{"compound": "ordered ZnS0.2Se0.8", "space_group": "R3m, rhombohedral", "system": "(11-20)-plane biaxial strain: -1.2%", "method": "MACE-MPA-0+D3(BJ) (machine-learned potential)", "strain energy [meV per atom]": 2.429, "average in-plane normal stress (+ tensile, − compressive) [GPa]": -1.469}
{"compound": "ScNbFe4", "space_group": "F-43m, cubic", "method": "DFT-HSE06", "remark": "without LO-TO splitting", "maximum zone-center phonon frequency (no LO-TO splitting) [cm⁻¹]": 348}
{"compound": "A15 Mo3Ir", "method": "HSE12", "calculated band gap Eg [eV]": 0.00, "observed": "band gap 0 eV (a metal, no gap)"}
{"compound": "BaSr5SSe3Te2", "space_group": "Cm", "method": "DFT-HSE06", "volume per atom [Å³ per atom]": 33.4}
{"compound": "ordered TiPtGe0.5Si0.5", "space_group": "P-4m2, tetragonal", "system": "(001)-plane biaxial strain: +1.2%", "method": "TPSS", "strain energy [meV per atom]": 1.831, "average in-plane normal stress (+ tensile, − compressive) [GPa]": 2.195}
{"compound": "SrCuO6I", "space_group": "P312, trigonal", "system": "ε_[1-100] = -0.75%, uniaxial", "method": "DFT-r2SCAN", "remark": "without LO-TO splitting", "maximum zone-center phonon frequency (no LO-TO splitting) [cm⁻¹]": 707}
{"compound": "TaNi2Ga", "space_group": "P4/mmm, tetragonal", "method": "DFT-r2SCAN", "volume per atom [Å³ per atom]": 12.9, "observed": "TaNi2Ga (Fm-3m): volume 13.05 Å³/atom (diffraction)"}
{"compound": "Te", "space_group": "Pm-3m", "system": "at 4.5 GPa", "method": "DFT-PBEsol", "density of states within about 0.2 eV of the Fermi energy [states/eV per atom]": 0.515, "average electron speed at the Fermi level [10⁵ m/s]": 16.65, "Drude plasma energy ħω_p averaged over directions [eV]": 11.40, "⟨ρλ⟩ (orientational average) [10⁻¹⁶ Ω m²]": 6.316}